| compound | symmetry | case | experimental value | method | remark | result |
|---|---|---|---|---|---|---|
| BeZnSeTe | P3m1 | +1.5% biaxial strain in (0001), no Poisson relaxation | - | HSE06@PBE | - | calculated min. direct gap 2.091 eV |
| alpha-ThSi2-type calcium disilicide | - | - | - | PBE | - | DOS within ~0.2 eV of E_F 0.273 states/eV per atom |
| wurtzite zinc oxide | - | - | bulk modulus = 142.4 GPa (wurtzite) | PBEsol | - | bulk modulus 147 GPa |
| Ca2PI | R-3m | - | - | PET-OMAD-S (machine-learned potential) | - | shear modulus (VRH average) 21.21 GPa; E_Hill 52.62 GPa; elastic modulus C11 70.61 GPa; elastic modulus C12 19.39 GPa; elastic modulus C13 19.15 GPa; elastic modulus C33 50.75 GPa |
| c-boron nitride | - | uniaxial [110] strain of +1.2% | - | PBEsol | - | hole conductivity effective mass (directional harmonic mean) 0.569 m_e; strain energy per atom 2.075 meV atom⁻¹; σ (uniaxial, tension positive) 10.46 GPa |
| zinc-blende aluminum arsenide | F4̄3m | uniaxial [001] strain of +1.5% | unstrained AlAs (zinc blende, F-43m): highest zone-centre phonon = 363 cm⁻¹ (Raman) | LDA | without LO-TO splitting | highest-frequency Γ mode without LO–TO splitting 362 cm⁻¹ |
| K3IO | Pm-3m | - | - | LDA | - | calculated energy gap 1.00 eV |
| NaAu2Sb | Fm-3m | - | - | SevenNet-l3i5 (machine-learned potential) | - | atomic volume 21.1 Å³/atom |
| TiSiC | I-4m2 | - | - | PET-OMAD-S (machine-learned potential) | without LO-TO splitting | highest-frequency Γ mode without LO–TO splitting 839 cm⁻¹ |
| cubic rubidium selenide | - | ε_biax = -1.5% in the (001) plane | - | revTPSS | doubtful | hole conductivity effective mass (directional harmonic mean) 2.554 m_e |
| CsCl-type TiRu | - | ε_biax = +1% in the (110) plane | unstrained TiRu (Pm-3m): volume = 14.42 Å³/atom (diffraction) | PBEsol | - | atomic volume 14.3 Å³/atom |
| cubic ruthenium diselenide | - | 6 GPa | - | PBEsol | doubtful: the gap is so narrow that the bands may be crossed or inverted | calculated min. direct gap 0.528 eV |
| RbO₃Br | R3m | ε_biax = +1% in the (0001) plane | - | GW (G₀W₀@PBE) | - | calculated energy gap 6.44 eV |
| ZrPd₂Si₂ | I4/mmm | - | - | PET-OMAD-S (machine-learned potential) | - | elastic modulus C44 71.53 GPa; ν (Hill average) 0.341; polycrystalline longitudinal elastic wave velocity v_l 5.651 km s⁻¹; polycrystalline shear wave velocity 2.777 km s⁻¹; Θ_D (elastic) 372.5 K |
| A15 Nb₃Ga | Pm3̄n | with the lattice vectors of Nb₃Sn | - | r2SCAN | - | DOS within ~0.2 eV of E_F 1.511 states/eV per atom |
| SrLiP | P6₃/mmc | - | - | PBEsol | - | ρ 3.222 g/cm^3; ⟨d_NN⟩ 2.737 angstrom; a 4.345 angstrom; lattice constant c 7.915 angstrom; average nearest-neighbor distance at the 3-coordinate Li site 2.509 angstrom |